Computed values

We ran HSE06 hybrid DFT on sodium nickelate (NaNiO2) (P21/c, No. 14) and found that its a-axis length is 5.444 Å, its unit cell dimension b is 3.000 Å, its length of lattice vector c is 4.972 Å, its density is 4.837 g/cm³, its avg. NN distance r_NN is 1.980 Å and its angle between the a and c axes of the conventional cell is 106.0 degrees. As measured, NaNiO2 (monoclinic low-temperature form, C2/m) has a density of 4.72 g/cm³. We ran r2SCAN meta-GGA on VPd8 (I4/mmm, No. 139) and found that its density of states N(E) averaged over approximately E_F ± 0.4 eV is 0.997 states/eV per atom. We ran r2SCAN meta-GGA on a neutral aluminum vacancy defect in YCuAl2 (C2/m, No. 12) (36 atoms per supercell) and found that its density of states N(E) averaged over approximately E_F ± 0.4 eV is 0.497 states/eV per atom. When a neutral gallium vacancy defect (site 5 of 5) in SrAg3Ga9 (P-1, No. 2) (26-atom supercell, elemental reference states) is calculated with HSE06 hybrid DFT (remark: doubtful: it includes the strain energy of another functional's geometry), the defect formation energy is 0.3 eV. We ran r2SCAN meta-GGA on tin on the tellurium site in B1 lead(II) telluride (1 in every 16 substituted) (remark: doubtful) and found that its substitution energy is 2.3 eV. We ran MACE-MPA-0 (machine-learned potential) on Y4CN (Imma, No. 74) and found that its Voigt–Reuss–Hill shear modulus is 34.46 GPa, its Young's modulus (Voigt–Reuss–Hill average) is 88.86 GPa, its polycrystalline Poisson's ratio ν (Hill average) is 0.289, its polycrystalline longitudinal elastic wave velocity v_l is 4.879 km/s, its v_t (polycrystal) is 2.656 km/s and its elastic Debye temperature θ_D is 316.6 K. When silver on the magnesium site in MgCu2 (P63/mmc, No. 194) (1 in every 12 substituted) is calculated with GAM, the density of states N(E) averaged over approximately E_F ± 0.4 eV is 0.356 states/eV per atom. We ran DD-PBE0 on tungsten(IV) selenide (WSe2) (P-6m2, No. 187) and found that its calculated width of the largest electronic gap close to E_F is 1.490 eV and its calculated electronic gap between occupied and empty levels is 1.490 eV. When WSe2 (P-6m2) is measured, the optical gap is 1.65 eV (film, 1 layer, A exciton absorption peak). We ran r2SCAN meta-GGA on a neutral carbon interstitial defect in CuSn2SeS3 (R-3m, No. 166) (28 atoms per supercell) and found that its density of states N(E) averaged over approximately E_F ± 0.4 eV is 0.198 states/eV per atom. We ran r²SCAN+SOC on the (110) surface plane of HfAlC2 (P4/mmm, No. 123) (d_slab = 13.5 Å) and found that its work function Φ is 4.3 eV. When Ta3B2 (P4/mbm, No. 127) is calculated with DFT (PBEsol), the density of states N(E) averaged over approximately E_F ± 0.2 eV is 0.269 states/eV per atom. When Y2LuScO6 (P21/c, No. 14) is calculated with r²SCAN+D3(BJ)-ATM, the atomic volume is 13 Å^3/atom.